DFT results

Formula & Space group & experimental value & Functional & Result \\
\hline
monoclinic PbCu$_{2}$O$_{2}$ & C2/c & - & r2SCAN+rVV10 & calculated density 8.28 g/cm³; energy of cohesion 4.20 eV atom⁻¹ \\
K4Mn3F11 & Pm & - & r2SCAN+U & average volume per atom 15.9 A^3/atom \\
tetragonal Cs$_{2}$MnF$_{4}$ & I4/mmm & - & r2SCAN+U & calculated density 4.76 g/cm³; energy relative to the most stable decomposition products -14 meV atom⁻¹ \\
tetragonal HoIr$_{2}$Si & I4$_{1}$/amd & - & DFT (PBE) & average volume per atom 17.9 A^3/atom \\
tetragonal SrMnBeAs$_{2}$ & P4/nmm & - & r2SCAN+rVV10 & total magnetic moment per atom 0.00 μB/atom \\
monoclinic ClF·HF & P2$_{1}$ & - & r2SCAN+D4 & total magnetic moment per atom 0.00 μB/atom \\
NaTaWO6 & R3 & - & G0W0 from r2SCAN & calculated minimum direct gap minus fundamental gap from G0W0, excluding exciton binding 0.04 eV \\
cubic Ti$_{6}$PtGe & F4$_{1}$32 & - & DFT (r2SCAN) & total magnetic moment per atom 0.00 μB/atom \\
monoclinic GeNb$_{2}$O$_{6}$ & Cc & - & GW (G0W0 from r2SCAN) & calculated bandgap energy 3.26 eV \\
orthorhombic BeF$_{2}$ & Immm & - & hybrid DFT (HSE06) & calculated bandgap energy 9.87 eV \\
orthorhombic CrTaO$_{4}$ & Cmmm & - & r2SCAN+U+rVV10 & calculated density 7.62 g/cm³; energy relative to the most stable decomposition products 24 meV atom⁻¹ \\
triclinic Li$_{2}$Mg$_{5}$Ni$_{3}$O$_{10}$ & P-1 & - & DFT (r2SCAN) & calculated bandgap energy 0.70 eV \\
tetragonal BaIrPH & P4/nmm & - & DFT (r2SCAN) & calculated density 7.84 g/cm³; energy relative to the most stable decomposition products 78 meV atom⁻¹; D(E$_{F}$) 0.33 per eV per atom \\
monoclinic BaGa$_{2}$As$_{2}$ & P2$_{1}$/c & - & r2SCAN+rVV10 & formation energy from the elements -0.81 eV atom⁻¹ \\
tetragonal Gd$_{3}$Pt$_{5}$Se & I4/mmm & - & DFT (r2SCAN) & calculated bandgap energy 0.00 eV \\
ilmenite-type MnSnO$_{3}$ & - & volume = 12.02 Å³/atom (diffraction) & DFT (r2SCAN) & average volume per atom 12.0 A^3/atom \\